Simulation summary

TiSn3S7Se (Cm), Bi substituting for Sn (next to 6 S), 1 in 6 by SevenNet-l3i5 (machine-learned potential) => substitutional energy 0.8 eV
cadmium diarsenide (I4_122), In replacing Cd, 1 out of 8 by r2SCAN meta-GGA => a 8.049 Å, c-axis lattice parameter 4.772 Å, average nearest-neighbor distance at the 4-coordinate dopant site 2.780 Å, relative change in volume per atom 1.231 %
B3 magnesia (110) surface, 4.9 Å slab by r2SCAN+D4 (remark: doubtful: it includes the strain energy of another functional's geometry) => E_surf 1.6 J/m^2 [measured: MgO (Fm-3m): mean surface energy = 1 J/m² (298 K, in vacuum)]
In5GaTe2Se4 (Cm) by PBE+D3(BJ) => formation energy -0.4 eV/atom
FeNiB2 (P21/m), (010) surface, 4.5 Å film by DFT-LDA (remark: doubtful) => computed energy gap 0.0 eV
Hf2Sn2TeS3Se4, two-dimensional structure by HSE06 hybrid DFT => conduction band minimum below the vacuum level 5.7 eV
GaAlSe3 (Cm) by GGA-PBEsol => shortest nearest-neighbor distance 2.397 Å
Si5C (100) surface (I-4m2), H-terminated 5.4 Å slab by r2SCAN+rVV10 => IP 4.3 eV
RhCoAl2 (P4/mmm), Pd replacing Rh, x_Pd = 12.5% by GGA-PBEsol => N(E) within ~0.4 eV of EF 0.405 states/eV per atom, spin polarization near EF 12.82 %, net spin magnetisation per cell 2.195 μB, highest spin magnetic moment among all atomic sites 0.396 μB
In2O3 (Pbcn) by MACE-MPA-0 (machine-learned potential) => formation energy -1.7 eV/atom [measured: In2O3 (Ia-3): formation enthalpy = -907.1 kJ/mol (298 K)]
PtPdZn2 (Cmcm), (001) surface, 8.1 Å film by GGA-PBE => workfunction 4.5 eV
γ-gallium(II) selenide, two-dimensional structure, number of layers: 3 by PBE+D3(BJ) => conduction band minimum below the vacuum level 4.1 eV [measured: GaSe (phase not stated): electron affinity = 3.35 eV]
Cd3Se2Te (Cmc21), (110) surface, 13.0 Å film by r2SCAN meta-GGA => IP 5.8 eV
Mg3ZnO4 (P4/mmm) by GGA-PBEsol => atomic volume 9 A^3/atom
AlGa3H12 (R-3m) by GGA-PBE => mh* (harmonic average over directions) 0.467 mₑ, isotropic shear modulus μ (Hill approximation) 29.21 GPa, Young's modulus (Voigt–Reuss–Hill average) 66.99 GPa, Γ-point frequency of the computational cell's topmost phonon branch 1742 cm⁻¹, AlH3–GaH3 mixing energy (Fd-3m endmembers as reference) 9.337 meV atom⁻¹
Ag (Fm-3m) by GGA-PBEsol => atomic volume 17 A^3/atom [measured: volume = 17.06 Å³/atom (diffraction)]
MgZnO2 (11-20) surface (P3m1), 6.5 Å slab by DFT-LDA => IP 6.1 eV
CdFeBr4 (C2/m), two-dimensional structure, layer number N = 1 by r2SCAN+rVV10 => N(E) within ~0.2 eV of EF 0.678 states/eV per atom, spin polarization near EF -100 %, highest spin magnetic moment among all atomic sites 3.611 μB
Ba2CuHgS4 (P4/mmm), Ga replacing Hg, 1 out of 4 by GGA-PBEsol (remark: doubtful) => substitutional energy 0.4 eV
Zr2Ti3N5 (C2/m) by PET-MAD-S 1.6 (machine-learned potential) => isotropic shear modulus μ (Hill approximation) 142.4 GPa, Young's modulus (Voigt–Reuss–Hill average) 355.2 GPa
AuBiTe4 (100) surface (P2/m), 11.7 Å slab by GGA-PBEsol => N(E) within ~0.2 eV of EF 0.478 states/eV per atom
SrCaOsH6 (110) surface (F-43m), 10.4 Å slab by HSE06@PBE => computed Eg^dir 3.054 eV
NaMnH4 (010) surface (Cmmm), 13.5 Å slab by GGA-PBEsol => workfunction 4.6 eV
CaCdF4 (Pmmn), (100) surface, 3.9 Å film by PBEsol+D3 => IP 7.3 eV